Computed values

formula; space group; system; experiment; functional; remark; result
zinc blende CdTe; -; (1 1 0) surface, 11.7 Å thin film; ionisation energy = 5.8 eV ((110) face); LAK; -; E_vac − E_VBM 5.51 eV
C; -; substitutional nitrogen in a sheet, 1/32 substitution; -; PBE+D3; doubtful: the moment doesn't fit the electron count, so bands are partly filled on this k-mesh; "M_tot per cell 0.556 μ_B; highest spin moment of any atom 0.075 μ_B"
Ti2CN; P4/mmm, No. 123; neutral vacant carbon site, supercell size: 32 atoms, reference: pure elements; -; MACE-MPA-0 (machine-learned potential); -; formation energy 0.98 eV
211 MAX phase Nb2AlC; -; -; a = 3.1, c = 13.8 Å (MAX phase), density = 6.5 g/cm³ (theoretical density from lattice parameters); PBE; -; "length of lattice vector a 3.118 Å; c-axis lattice parameter 13.94 Å; density 6.364 g cm⁻³; ⟨dNN⟩ 2.359 Å; smallest interatomic separation 2.187 Å"
PdAg3; P-6m2, No. 187; (11-20) surface, 5.6 Å thin film; -; PBE; doubtful; density of states within about 0.2 eV of the Fermi energy 0.396 states/eV per atom
Mg2CdZnO4; R3m, No. 160; (11-20) surface, 4.7 Å thin film; -; PBE; -; "⟨dNN⟩ 1.960 Å; film thickness measured between the outermost atomic centers 3.739 Å; smallest interatomic separation 1.816 Å"
TiSiC2; P3m1, No. 156; niobium substitutional on titanium (site 3 of 4), 1/12 substitution; -; PBEsol; -; substitution energy 0.96 eV
WSiC2; P3m1, No. 156; phosphorus substitutional on carbon (next to 3 Si and 1 W), 25% P-doped; -; r2SCAN+rVV10; -; density of states within about 0.4 eV of the Fermi energy 0.417 states/eV per atom
HfS2; -; neutral vacant hafnium site in a sheet, 36-atom host supercell; -; PBEsol; doubtful: the moment doesn't fit the electron count, so bands are partly filled on this k-mesh; "M_tot per cell 2.982 μ_B; highest spin moment of any atom 0.234 μ_B"
Co4Al3Fe; Im-3m, No. 229; -; -; PBE; -; length of lattice vector a 5.699 Å
Ag2CuSn; Pmn2_1, No. 31; -; -; vdW-DF; -; density of states within about 0.2 eV of the Fermi energy 0.266 states/eV per atom
SnGe2CSi8; Cm, No. 8; -; -; LDA; -; calculated energy band gap 0.00 eV
Ti3GeAs4O2; P1; -; -; MACE-MPA-0 (machine-learned potential); doubtful; Debye temperature from elastic constants 174.3 K
InGaSe2; P-3m1, No. 164; atomically thin sheet, number of layers: 3; -; PBE+D3(BJ); -; "⟨dNN⟩ 2.573 Å; height difference Δz between the highest and lowest atoms 21.54 Å; mean interlayer distance 8.263 Å"
ScAlO3; R3c, No. 161; (11-20) surface, 7.7 Å thin film; -; PBE; -; "⟨dNN⟩ 1.886 Å; film thickness measured between the outermost atomic centers 6.708 Å; smallest interatomic separation 1.809 Å"
HfTiO4; P-42_1m, No. 113; (1 0 0) surface, 9.4 Å thin film; -; AM05; -; calculated smallest valence-to-conduction band gap at the same k-point 2.934 eV